Simulation summary

* tausonite (strontium titanate): PBEsol V/N 11.8 A^3/atom; vs experimental value: volume 11.91 Å³/atom (diffraction)
* WSSe [R3m]: LDA theoretical energy gap 0.76 eV; vs experimental value: WSSe (R3m): optical gap 1.84 eV (film, 1 layer, photoluminescence band centre)
* C16 FeZr2, (101) slab, 6.3 Å film: PBEsol surface energy 2.05 J m-2
* Ta2N (ditantalum nitride) [P-31m, #162], neutral tantalum vacancy, 27-atom cell: PBE electronic density of states near the Fermi level (within about 0.4 eV) 0.360 states/eV per atom
* N8Nb4Ta3V [Cm, #8]: r²SCAN cell parameter a 16.23 Å, unit-cell parameter b 2.927 Å, cell parameter along the c axis 7.626 Å
* As2CaZn2 [P-3m1, #164], (10-11) slab, 9.7 Å film: HSE06@PBE ionization energy 5.09 eV
* ordered In0.5Al0.5N [P3m1, #156], carbon atom occupying a nitrogen lattice site (site 5 of 6), 5.56% C: PBEsol theoretical HOMO-LUMO energy gap ΔEHL 0.000 eV
* HfZrS4 [C2/m], sheet, 2 layers: HSE06@PBE ionization energy 6.95 eV
* ordered TiSi0.5Ge0.5 [P-6m2, #187]: r²SCAN (remark: doubtful: it includes the strain energy of another functional's geometry) formation energy per atom -0.44 eV atom⁻¹
* AlGaO3 [R32, #155], neutral oxygen vacancy (site 2 of 2), 40-atom cell: HSE06@PBE theoretical widest band gap in the vicinity of the Fermi level 3.526 eV, theoretical HOMO-LUMO energy gap ΔEHL 3.526 eV; vs experimental value: AlGaO3 (alloy, R-3c): band gap 6.45 eV (film, XPS energy-loss onset)
* KLi4O5Ta [P-1, #2]: mBJ electron effective mass m* 3.99 mₑ
* ordered In0.75Ga0.25P [R3m, #160], germanium atom occupying a gallium lattice site, 1 in 4: PET-OMat-S (machine-learned potential) substitution energy 1.02 eV
* ordered Ge1.5Si1.5N4 [R3, #146], oxygen atom occupying a nitrogen lattice site (next to 3 Ge), 1 in 16: PBE (remark: doubtful) net magnetic moment of the simulation cell (spin only) 0.407 μB, maximum site-projected spin moment 0.029 μB
* HfZrSiGeO8 [I-4]: PBE direction-averaged hole mass mh (harmonic mean) 1.536 mₑ, highest Γ-point phonon frequency of the simulation cell 820.8 cm⁻¹, excess enthalpy over a mechanical mixture of I-4 HfZrGe2O8 and I-4 HfZrSi2O8 4.960 meV atom⁻¹
* HfO3Zn [C2/m, #12]: SevenNet-l3i5+D3(BJ) (machine-learned potential) bulk modulus B0 128 GPa
* Ca2PbO4 (calcium plumbate) [Pbam, #55], (010) slab, 5.0 Å film: PET-OMAD-S (machine-learned potential) surface energy 1.12 J m-2
* LaBi (lanthanum bismuthide), (001)-oriented slab, about 10 Å thick, with Ga for the outermost La: PBE mean NN distance 3.174 Å, z_max − z_min of the atomic positions 6.677 Å, nearest-neighbor distance between a substituted site and the rest of the film 3.013 Å
* LuO7ScSi2 [C2, #5], cadmium atom occupying a scandium lattice site, 1 in 4: HSE06 theoretical widest band gap in the vicinity of the Fermi level 5.665 eV, theoretical HOMO-LUMO energy gap ΔEHL 0.108 eV, net magnetic moment of the simulation cell (spin only) 1 μB, maximum site-projected spin moment 0.190 μB
* ordered Ba0.5Sr0.5FI [P2_1/m, #11]: PBE (remark: doubtful) direction-averaged hole mass mh (harmonic mean) 1.110 mₑ
* ordered Ge0.5Si0.5O2 [P2_1/c, #14], (010) slab, 4.4 Å film: HSE06@PBE theoretical energy gap 4.78 eV
* CdPbSeTe [R3m, #160], (11-20) slab, 4.4 Å film: PBE mean NN distance 2.705 Å, extent of the slab's atomic coordinates along the surface normal 2.780 Å, shortest interatomic distance d_min 2.600 Å
* niobium gallium carbide MAX phase [P6_3/mmc, #194], phosphorus atom occupying a carbon lattice site, 1 in 8: PET-MAD-S 1.6 (machine-learned potential) substitution energy 1.19 eV
* ordered CdSe0.5Te0.5 [P3m1, #156]: HSE06@PBE theoretical energy gap 0.94 eV
* GdYAl2O6 [R32]: MACE-MPA-0 (machine-learned potential) V/N 10.5 A^3/atom